Calculated properties

| Formula | Space group | System | experiment | Theory | Average volume per atom [Å³/atom] |
|---|---|---|---|---|---|
| monoclinic rubidium tantalate | - | +2.4% uniaxial strain along [010] | unstrained RbTaO3 (C2/m): volume 16.53 Å³/atom (diffraction) | DFT (PBEsol) | 17 |
| Ni2MgO3 | P-3m1, No. 164 | - | - | WC | 9 |
| NaInW2O8 (sodium indium double tungstate) | P2/c, No. 13 | P2/c order with 0% unlike pairs | NaInW2O8 (P2/c): volume 12.27 Å³/atom (diffraction) | DFT-LDA | 12 |
| tetragonal SrTiO3 | I4/mcm | -3% biaxial strain in the (001) plane | unstrained SrTiO3 (I4/mcm): volume 11.84 Å³/atom (diffraction) | DFT-LDA | 11 |
| ordered Zn2Ge0.5Si0.5O4 | I-4, No. 82 | +0.75% uniaxial strain along [001] | - | SevenNet-l3i5+D3(BJ) (machine-learned potential) | 12 |
| TaVO5 | Pnma | -1.2% biaxial strain in the (001) plane | unstrained TaVO5 (Pnma): volume 16.19 Å³/atom (diffraction) | PET-OMat-S+D3(BJ) (machine-learned potential) | 17 |
| ordered NbAs0.5P0.5 | Imm2, No. 44 | +1% biaxial strain in the (100) plane | - | DFT (PBEsol) | 17 |
| CoNiAl2 | P4/mmm | +3% biaxial strain in the (001) plane | - | PET-OMat-S (machine-learned potential) | 12 |